DFT results

Sr₂SOCl₂ (space group C2)
functional: HSE06+D3
mean atomic volume: 24.6 Å^3/atom

GaNi₄Sc₅ (space group P4/mmm)
functional: vdW-DF2
mean atomic volume: 17.3 Å^3/atom

Sc₃As₂Se (space group P-3m1)
functional: SevenNet-l3i5 (machine-learned potential)
mean atomic volume: 20.9 Å^3/atom

Ga₂Se₂Te (space group I4₁md), biaxially strained by -0.75% in the (001) plane
functional: DFT (PBEsol)
mean atomic volume: 27.9 Å^3/atom
experimental value: unstrained Ga2Se2Te (I41md): volume = 28.26 Å³/atom (diffraction)

Cu₂UAs₂ (space group P-3m1)
functional: DFT (PBEsol)
mean atomic volume: 17.9 Å^3/atom

BiPbAsS₅ (space group P-1)
functional: DFT (PBEsol)
mean atomic volume: 24.1 Å^3/atom

Bi₄Ca₄Sr₃BaS₂ (space group Amm2)
functional: DFT (r2SCAN)
mean atomic volume: 34.7 Å^3/atom

Sn₃Y (space group P4/mmm)
functional: PET-OMat-S (machine-learned potential)
mean atomic volume: 26.4 Å^3/atom

C₆H₁₀INO₂ (space group P-1), pressure: 4 GPa
functional: rVV10
mean atomic volume: 8.4 Å^3/atom
experimental value: C6H10INO2 (P-1) at ambient pressure: volume = 10.57 Å³/atom (293 K, diffraction)

SrZn3Ga (space group I4mm)
functional: GAM
mean atomic volume: 22.0 Å^3/atom

Lu3Si5N9O (space group Pbcm)
functional: hybrid DFT (HSE06)
mean atomic volume: 11.6 Å^3/atom

GaIn₃P₃Sb (space group Cm), uniaxial [010] strain of +1.5%
functional: DFT (PBEsol)
mean atomic volume: 26.2 Å^3/atom

Co2Pd6Ni (space group Fmmm)
functional: DFT (PBEsol)
mean atomic volume: 13.3 Å^3/atom

AlPGeS (space group P3m1)
functional: PET-OMAD-S+D3(BJ) (machine-learned potential)
mean atomic volume: 20.1 Å^3/atom

Cu₃NbV₂ (space group P4/mmm)
functional: SevenNet-0 (machine-learned potential)
mean atomic volume: 13.6 Å^3/atom

NbBaS₃ (space group Pm-3m), biaxially strained by +1.5% in the (001) plane
functional: MS-PBEl
mean atomic volume: 23.9 Å^3/atom

Mg4RuCu3 (space group P4/mmm)
functional: SevenNet-0 (machine-learned potential)
mean atomic volume: 15.4 Å^3/atom

Al₃Ni₄W (space group I4/mmm), uniaxial [001] strain of -2%
functional: DFT (r2SCAN)
mean atomic volume: 12.3 Å^3/atom

C14H12Ag2F6N4O4 (space group P-1)
functional: r2SCAN+D3(BJ)
mean atomic volume: 10.3 Å^3/atom
experimental value: volume = 10.90 Å³/atom (293 K, diffraction)

Pb₂Mg₂CsAs₃ (space group Pmmm)
functional: DFT (PBEsol)
mean atomic volume: 30.4 Å^3/atom

CdAg₂SiS₃Te (space group P1)
functional: PET-OMat-S (machine-learned potential)
mean atomic volume: 25.0 Å^3/atom

Cd₂OSe (space group P4/nmm)
functional: DFT (LDA)
mean atomic volume: 18.0 Å^3/atom

BiY₄Te₃ (space group Fmmm)
functional: DFT (r2SCAN)
mean atomic volume: 29.9 Å^3/atom

C₃₄H₂₂S₄ (space group C2/m)
functional: rVV10
mean atomic volume: 10.9 Å^3/atom
experimental value: volume = 11.16 Å³/atom (150 K, diffraction)

Zn₂Be₂MgS₅ (space group R3m)
functional: SevenNet-l3i5 (machine-learned potential)
mean atomic volume: 18.4 Å^3/atom

Pt₃TiS₄Se₄ (space group P3m1), pressure: 1 GPa
functional: rev-vdW-DF2
mean atomic volume: 19.5 Å^3/atom

CoTaSi (space group F-43m)
functional: DFT (r2SCAN)
mean atomic volume: 14.6 Å^3/atom

V5Ru4Pt (space group P4/mmm)
functional: PET-OMat-S (machine-learned potential)
mean atomic volume: 13.9 Å^3/atom

AlAg (space group Cmmm)
functional: DFT (PBEsol)
mean atomic volume: 18.9 Å^3/atom
experimental value: AlAg (R-3m): volume = 17.18 Å³/atom (diffraction)

BCl3 (space group P63/m), at 8 GPa
functional: HSE06+D3
mean atomic volume: 18.4 Å^3/atom

Pb₆S₂SeTe₃ (space group Pmmm)
functional: PET-OMat-S (machine-learned potential)
mean atomic volume: 32.0 Å^3/atom

Mo₃NbSSe₇ (space group P3m1), biaxially strained by +1.6% in the (0001) plane
functional: r2SCAN+rVV10
mean atomic volume: 21.2 Å^3/atom